Computed values

## Ce-doped Pbcn HfO<sub>2</sub> (6.25 cat.% Ce), lattice-matched to the polar phase's (111) plane under +3% biaxial strain, own minimum-energy orientation, cation disorder from a single Hf<sub>30</sub>Ce<sub>2</sub>O<sub>64</sub> SQS
r²SCAN+rVV10 results
effective coordination number of Ce: 5.9
average bond distance of Ce to its bonded neighbors: 2.239 Å
effective coordination number of Hf: 5.8
average bond distance of Hf to its bonded neighbors: 2.091 Å
effective coordination number of O: 2.9
average bond distance of O to its bonded neighbors: 2.097 Å

## SiO<sub>2</sub>/Si(110), Si vacancy (charge 0; 1.0 Å into the Si from the interface; nearest its centre are O at 1.4 Å, Si at 2.3 Å and Si at 2.4 Å) in a stack
PBEsol on HSE06 geometries results
remark: atoms' shifts narrowly missed their lab check; one small model of the interface; atoms move off their sites
initial-state O 1s binding energy shift due to the defect, for a single atom 1.4 Å from the defect centre: 0.29 eV
initial-state Si 2p binding energy shift due to the defect, for a single atom 2.3 Å from the defect centre: -0.22 eV
defect-induced Si 2p BE shift without final-state effects (one atom 2.4 Å from the defect center, lower signed value of the 2 site types there): 0.30 eV
defect-induced initial-state Si 2p binding-energy shift for one atom 2.4 Å from the defect center (higher-valued of 2 site types at that distance): 0.68 eV
initial-state Si 2p binding energy shift due to the defect, for a single atom 2.9 Å from the defect centre: 0.23 eV
initial-state O 1s binding energy shift due to the defect, for a single atom 3.3 Å from the defect centre: 0.03 eV

## electron-impact dissociative attachment of CH<sub>2</sub>ClI gas forming CH<sub>2</sub>I and Cl⁻
CCSD(T)//ωB97X-D3(BJ) results
remark: not checked against measurements
thermochemical onset at 0 K: -0.21 eV

## Si(100)-(2×1) with the dangling bond of every dimer atom saturated by one H, O atom (in C5H13AlO; bonded to C and Al, and to Si of the surface) of reacted AlMe2(OiPr) (inserted into a surface Si-Si bond), adsorbed at a surface density of 0.85 × 10¹⁴ per cm²
PBEsol ΔSCF on r²SCAN+rVV10 geometries results
remark: not checked against measurements; other products may be lower
BE(O 1s) − BE(O 1s of O bonded to C and Al in AlMe2(OiPr) gas): 0.74 eV

## cubic Ni<sub>3</sub>Si (space group Pm-3m), N<sub>i</sub> migration
RPBE + harmonic transition-state theory on rescaled r²SCAN geometries and vibrations results
remark: not checked against measurements; reaching this path from the most stable site may cost more
log₁₀ D (D in m²/s) at 100 °C: -19.4
log₁₀ D (D in m²/s) at 400 °C: -13.2
log₁₀ D (D in m²/s) at 800 °C: -10.4
effective activation energy of diffusivity, −k<sub>B</sub> d(ln D)/d(1/T), at 400 °C: 1.03 eV
common logarithm of the diffusion frequency factor D₀ in m²/s at 400 °C: -5.5

## t-HfO<sub>2</sub>:Pr (P42/nmc) with 12.5% Pr on the cation sublattice and 3.12% charge-compensating V_O on the O sublattice, zero external stress, random alloy modelled by one Hf<sub>28</sub>Pr<sub>4</sub>O<sub>62</sub> SQS
r²SCAN+rVV10 results
remark: the tetragonal cell is distorted, and is tetragonal only on average
density (ρ): 10.020 g/cm^3

## cubic Cu (space group Fm-3m), Si_Cu–F_Cu defect pair, 108 atoms in the defect-free supercell
RPBE on rescaled r²SCAN geometries results
remark: the same calculation in r2SCAN missed its lab check on indium's pairs in Cu and Ag
E<sub>b</sub> of the most stable configuration found (E<sub>b</sub> > 0 for attraction): 0.099 eV

## MoSi2-type Hf<sub>2</sub>Cu
RPBE results
cell parameter a: 3.207 Å
c: 11.315 Å
measured: a = 3.17, c = 11.133 Å (X-ray powder diffraction)

## dimerized (100) face of Si<sub>0.5</sub>Ge<sub>0.5</sub>, each dimer carrying OH on its silicon atom and H on its germanium atom, with the OH groups zigzagging from side to side along the row, O atom (in Cl2HMoO2; bonded to Mo; accepting an H bond from O) of reacted MoO2Cl2 (split into Cl2MoO (on Ge and H) and O (on Ge and Si)), adsorbed at a surface density of 0.82 × 10¹⁴ per cm²
PBEsol ΔSCF on r²SCAN+rVV10 geometries results
remark: not checked against measurements; one random arrangement of the alloy; other products may be lower; less sure, as electrons probably drifted into a level that the hole pulls down
ΔE<sub>B</sub>(O 1s) relative to Mo-bonded O in MoO<sub>2</sub>Cl<sub>2</sub> gas: -2.76 eV

## GaN, Sb<sub>N</sub>, Q = +2, S = 1, ~C1
PBEsol on HSE06 geometries results
remark: the ground state is unsure
N↑ − N↓ summed over all Ga atoms: 0.33 electrons
N↑ − N↓ summed over all N atoms: 0.97 electrons
N↑ − N↓ summed over all Sb atoms: 0.70 electrons

## the gas-phase dissociative ionization e⁻ + SiMe(OMe)3 → Si(OMe)3 + CH3⁺ + 2 e⁻
ωB97M-V//ωB97X-D3(BJ) results
remark: not checked against measurements
thermochemical onset at 0 K: 13.97 eV

## reactant complex of the gas-phase reaction RuCp2 + Si(OH)4 → Ru(OSi(OH)3)Cp + CpH, singlet; second reactant: a molecular model of a silanol, in a model with no Si-H; surface modeled: silica
ωB97X-D3(BJ) results
distance between the Ru and C atoms whose bond is broken in the reaction: 2.16 Å
Mayer bond index of the Ru-C bond that the reaction cleaves: 2.49
distance between the H and O atoms whose bond is broken in the reaction: 0.97 Å
Mayer bond index of the H-O bond that the reaction cleaves: 0.88
r_Ru–O (bond formed during the reaction): 3.61 Å
MBO of the Ru–O bond that forms in the reaction: 0.00

## C<sub>2</sub>H<sub>5</sub>(ads) → CH<sub>3</sub>(ads) + CH<sub>2</sub>(ads) on Ru(0001)
rev-vdW-DF2 results
C···C distance in the TS, breaking bond: 2.01 Å
ν‡ (magnitude of the imaginary frequency, fixed slab): 535 cm^-1
net QTAIM charge on the adsorbate in the transition state: -0.38 e
ΔE<sub>ZPE</sub>‡ for the forward reaction: -0.12 eV

## reaction of the OH⁻ anion with Si(OH)<sub>2</sub>F–OSi(OH)<sub>3</sub> (model compound for SiO<sub>2</sub>) that cleaves the Si–O linkage in water, no further explicit waters, etchant at 1 mol/L, associative path
LC-ωPBE-D3(BJ)/SMD//B3LYP-D4 results
remark: this method missed its lab check; the change with temperature is unreliable; with so few waters the separated reactants lie too high, so the etchant seems too reactive
log10 of the Eyring rate constant per bond (s⁻¹) at 80 °C and 1 M etchant: 6.7

## slab of GaN with Si<sub>3</sub>N<sub>4</sub>-covered polar faces, Si atom (bonded to 2 N at 1.80 to 1.98 Å and 1 Si at 2.34 Å; 1.4 Å from the defect's centre; 4.2 Å into the amorphous Si3N4 from the interface at the Ga face (0001) of GaN) at an N vacancy (charge -1; 5.1 Å into the amorphous Si3N4 from the interface at the Ga face (0001) of GaN) in a stack
HSE06 ΔSCF results
remark: atoms' shifts narrowly missed their lab check; one small model of the interface; includes a wider rearrangement of the stack; the frozen core made Si's shifts 12% too large in test molecules; not converged with the cell's size
change in the same atom's Si 2p binding energy on introducing the defect: -3.01 eV

## the aqueous cleavage of the Si-O bond of SiF3-OSiH3 (a cluster model of SiO2) by H2SO4, 3 further explicit waters, etchant at 1 mol/L, its parts already together, associative path
ωB97M-V/SMD//B3LYP-D4 results
remark: this method missed its lab check
E<sub>el</sub>(product complex) − E<sub>el</sub>(separated reactants): -11.2 kJ mol⁻¹

## surface-bound Al(CH<sub>3</sub>CH(CH<sub>2</sub>)CH<sub>3</sub>)(CH<sub>2</sub>CHCH<sub>2</sub>) on NiAl (110), Al/Ni-terminated
rev-vdW-DF2 results
remark: this method missed its lab check
formation energy with Al(s), CH<sub>4</sub>(g) and H<sub>2</sub>(g) as reference states: 4.32 eV

## AlMe2Cl adsorbed on bare zinc-blende ZnS(110), molecular adsorption, coverage 0.82 nm⁻²
rev-vdW-DF2//r²SCAN+rVV10 results
remark: the same calculation in r2SCAN+rVV10 missed its lab check
E<sub>ads</sub> (vs. ½ [AlMe2Cl]2): -0.73 eV

## the reaction SiH2F2* → SiH2F* + F* on Ni/Si-terminated NiSi(111)
harmonic transition-state theory on optB88-vdW//rev-vdW-DF2 results
remark: the same calculation in rev-vdW-DF2 missed its lab check on barriers
log10 k<sub>fwd</sub> (s⁻¹) at 200 °C: 4.5
log10 k<sub>fwd</sub> (s⁻¹) at 300 °C: 5.7
log10 k<sub>fwd</sub> (s⁻¹) at 400 °C: 6.6
log10 of the reverse reaction rate per site in s⁻¹ at unit coverages and 300 °C: -2.1
log10 of the reaction probability per incident gas molecule at 300 °C: -6.8

## reaction of adsorbed MoCl<sub>2</sub> with adsorbed H to form adsorbed MoCl and adsorbed HCl on the Si-terminated (110) facet of Mo<sub>3</sub>Si
RPBE//rev-vdW-DF2 results
E<sub>act</sub> vs. separately adsorbed reactants: 0.80 eV

## amorphous Ga-Zn oxide (Ga:Zn = 5:1), O vacancy holding one H (charge 0; as H on metal; the missing O was bonded to 3 Ga; nearest metals Ga at 1.5 Å, Ga at 1.8 Å, Ga at 2.1 Å, Ga at 3.2 Å and Ga at 3.7 Å)
HSE06 results
remark: not checked against measurements; a learned potential made the glass
E<sub>q</sub> − ½(E_(q−1) + E_(q+1)) (> 0: charge state q never stable): 1.35 eV

## NbSi<sub>2</sub>-on-NbSi<sub>2</sub>(10-12) thermal ALD (Si-terminated starting surface, Nb(CH<sub>3</sub>)<sub>3</sub>Cl<sub>2</sub> pulse then SiH<sub>2</sub>I<sub>2</sub> pulse), doses: 10 Pa for 2 s then 100 Pa for 10 s, with 5 s purges
a mean-field microkinetic model on r²SCAN+rVV10//rev-vdW-DF2 (worse than guessing on published processes) results
remark: this model missed its lab check; the model has no sink for the precursor's carbon, so any that stays limits growth; some by-products' volatility is assumed; saturation is unsure, as dense layers rebuild the surface; no growth of NbSi2, with solid SiC favoured; that may be false, as this functional puts deposition too far uphill; not yet steady
net Nb deposition per ALD cycle at 200 °C: 0.038 atoms/nm²
net Si deposition per ALD cycle at 200 °C: 0.076 atoms/nm²

## added Ru atom in a-Si<sub>3</sub>N<sub>4</sub>, q = +3, midgap Fermi level, mean over the most stable site in each supercell
HSE06 on r²SCAN geometries results
remark: not checked against measurements; a learned potential made the glass; the guest binds to a flaw of the glass in some cells
E<sub>sol</sub> vs. isolated Ru atom: -0.40 eV

## t-ZrO<sub>2</sub> (110) slab in vacuum (P42/nmc, 6 cation layers), top and bottom surfaces each with 1 × (3 O removed, 2 N put in their place) per 26 Å² in-plane cell, indices in the 3.6 × 3.6 × 5.2 Å basis
r²SCAN+rVV10 results
remark: not checked against measurements; it may have no barrier to the lower form; only metastable
mean M–(μ_4-N) bond distance on the face with the lower vacuum energy level: 2.16 Å
mean Bader partial charge of N with cation coordination number 4 at the lower-vacuum-level termination: -1.66 e
mean M–(μ_2-O) bond distance on the face with the lower vacuum energy level: 2.03 Å
mean Bader partial charge of O with cation coordination number 2 at the lower-vacuum-level termination: -1.30 e
mean M–(μ_3-O) bond distance on the face with the lower vacuum energy level: 2.13 Å
mean Bader partial charge of O with cation coordination number 3 at the lower-vacuum-level termination: -1.36 e